First-principles data

Crystal & Space group & System & Method & Remark & Result & experiment \\
\hline
ordered Ga$_{0.25}$Al$_{0.75}$N & P3m1, no. 156 & -0.8% strain applied along the [0001] axis & DFT-PBEsol & - & frequency of the lowest Γ-point optical mode (negative values denote imaginary frequencies) 130.8 cm⁻¹; average electronic part of the relative permittivity 4.824; n$_{avg}$ (long-wavelength limit, mean over directions) 2.196; birefringence (n$_e$ − n$_o$) 0.041 & - \\
RbO & Fm$\bar{3}$m, no. 225 & - & rSCAN & - & density of electronic states g(E) within roughly 0.2 eV on either side of the Fermi level 3.707 states/eV per atom; average v$_F$ 1.259 10⁵ m/s & - \\
ordered Sn$_{0.375}$Ge$_{0.625}$ & Cm, no. 8 & - & DFT-PBEsol & - & volume 27 Å³ per atom & - \\
ordered W$_{0.5}$Mo$_{0.5}$S$_2$ & - & nanosheet & hybrid DFT (HSE06) & - & ionisation energy 6.3 eV & - \\
rocksalt GeS & Fm$\bar{3}$m, no. 225 & - & DFT (r2SCAN) & - & polycrystalline shear modulus in the Voigt-Reuss-Hill approximation 52.85 GPa; Hill-averaged Young's modulus 125.9 GPa; c$_{11}$ 185.6 GPa; c$_{12}$ 9.17 GPa; c$_{44}$ 37.00 GPa; polycrystalline Poisson's ratio ν (Hill average) 0.191 & - \\
Ti$_2$CN & R$\bar{3}$m, no. 166 & (0001) biaxial strain, ε = -2% & DFT-PBE & - & volume 10 Å³ per atom & - \\
ScTeCl & - & nanosheet, uniaxial strain of +2.4% in the sheet plane, transverse to the shortest primitive vector & DFT (LDA) & - & CBM depth below vacuum 5.1 eV & - \\
wurtzite AlSb & - & +1% biaxial strain in (11$\bar{2}$0), no Poisson relaxation & DFT-PBE & - & frequency of the lowest Γ-point optical mode (negative values denote imaginary frequencies) 49.10 cm⁻¹ & - \\
ordered Zn$_{0.5}$Hg$_{0.5}$S & P3m1, no. 156 & - & MACE-MPA-0 (machine-learned potential) & without LO-TO splitting & highest Γ-point phonon frequency 301 cm⁻¹ & - \\
VSnTe$_4$ & P3m1, no. 156 & nonmagnetic calculation & PBE+D3(BJ) & - & volume 27 Å³ per atom & - \\
YAlSi$_2$O$_7$ & C2, no. 5 & - & MACE-MPA-0 (machine-learned potential) & - & frequency of the lowest Γ-point optical mode (negative values denote imaginary frequencies) 110.6 cm⁻¹ & - \\
WMoSe$_2$Te$_2$ & P3m1, no. 156 & (0001) biaxial strain, ε = -1% & optB88-vdW & - & volume 24 Å³ per atom & - \\
α-LiH2N & I-4 & -3% biaxial strain in the (110) plane & DFT-PBEsol & - & frequency of the lowest Γ-point optical mode (negative values denote imaginary frequencies) 95.46 cm⁻¹; average electronic part of the relative permittivity 2.869; n$_{avg}$ (long-wavelength limit, mean over directions) 1.694 & - \\
MnBiFe2O6 & R3 & - & DFT-PBEsol & not the ground state & magnetization M 1.2 Bohr magnetons per atom & - \\
ZrSi$_4$GeN$_8$ & I$\bar{4}$, no. 82 & (001) biaxial strain, ε = +1.6% & GFN1-xTB (tight binding) & doubtful & hole eff. mass (directional harmonic avg.) 6.383 m_0 & - \\
KScCo$_2$O$_6$ & P4/mmm, no. 123 & - & MACE-MPA-0 (machine-learned potential) & - & frequency of the lowest Γ-point optical mode (negative values denote imaginary frequencies) -223.0 cm⁻¹ & - \\
simple cubic Sn & - & - & PBE+D3 & doubtful & density of electronic states g(E) within roughly 0.4 eV on either side of the Fermi level 0.576 states/eV per atom & - \\
Hf3Zr3WN7 & I4mm & - & DFT-PBE & - & formation energy -1.5 eV per atom & - \\
HfTiV$_2$N$_4$ & P2/m, no. 10 & - & GFN1-xTB (tight binding) & doubtful: it relaxed to a cell whose proportions differ from the given one's by over 8%; without LO-TO splitting & highest Γ-point phonon frequency 518 cm⁻¹ & - \\
HfZrSi$_3$ & Cc, no. 9 & - & DFT-PBE & - & volume 16 Å³ per atom & - \\
SbNbO$_4$ & Cmmm, no. 65 & - & DFT-PBEsol & - & formation energy -2.0 eV per atom & - \\
Mo$_2$Si$_5$C$_7$ & R3m, no. 160 & under an applied pressure of 4 GPa & DFT-PBE & - & density of electronic states g(E) within roughly 0.4 eV on either side of the Fermi level 0.263 states/eV per atom & - \\
Cr$_2$AlTaSe$_6$ & R3, no. 146 & - & DFT-PBE & doubtful: it includes the strain energy of another functional's geometry & formation energy -0.6 eV per atom & - \\
Ti$_2$TaNbW$_4$ & P2/m, no. 10 & +0.75% strain applied along the [100] axis & PET-OMat-S (machine-learned potential) & - & E$_{strained}$ − E$_{unstrained}$ 0.438 meV/atom; uniaxial stress (tension positive) 1.105 GPa & - \\
zincblende NbN & F$\bar{4}$3m, no. 216 & - & WC & doubtful: it includes the strain energy of another functional's geometry & energy difference ΔE vs. the rock salt (B1) structure 315.9 meV/atom & - \\
GdScO$_3$ & P3m1, no. 156 & - & r2SCAN+rVV10 & - & largest local spin magnetic moment μ$_{spin}$ 6.742 Bohr magnetons & - \\
Pb3SeTe2 & P-3m1 & - & MACE-MPA-0 (machine-learned potential) & - & volume 34 Å³ per atom & - \\
Ni$_3$Cu$_5$ & Cm, no. 8 & - & EAM (force field) & - & volume 12 Å³ per atom & - \\
ordered Mg$_{0.25}$Zn$_{0.75}$O & Amm2, no. 38 & -2% strain applied along the [010] axis & GW (G₀W₀@PBEsol) & - & calculated direct band gap 2.517 eV & Mg0.25Zn0.75O (alloy, P63mc): band gap 3.83 eV (film, optical absorption) \\
Al$_4$HfZrC$_5$ & R3m, no. 160 & (11$\bar{2}$0) biaxial strain, ε = -3% & DFT-PBE & - & a 3.282 angstrom; lattice constant c 39.84 angstrom; calculated density 5.737 g/cc; ⟨d$_{NN}$⟩ 2.044 angstrom; shortest bond length from C to its first coordination sphere 1.902 angstrom; longest C–X distance (X = first-shell neighbor) 2.376 angstrom & - \\
CoNiSi$_2$ & Pmm2, no. 25 & sheared by +3% between the [001] and [010] axes & DFT (r2SCAN) & - & density of electronic states g(E) within roughly 0.2 eV on either side of the Fermi level 0.246 states/eV per atom; average v$_F$ 5.160 10⁵ m/s; spin polarization near the Fermi level -30.27 %; largest local spin magnetic moment μ$_{spin}$ 0.555 Bohr magnetons & - \\
2H-Si & - & (0001) biaxial strain, ε = +2.4% & DFT (LDA) & - & calculated direct band gap 0.559 eV & unstrained Si (diamond, Fd-3m): smallest direct gap 3.4 eV (approximate) \\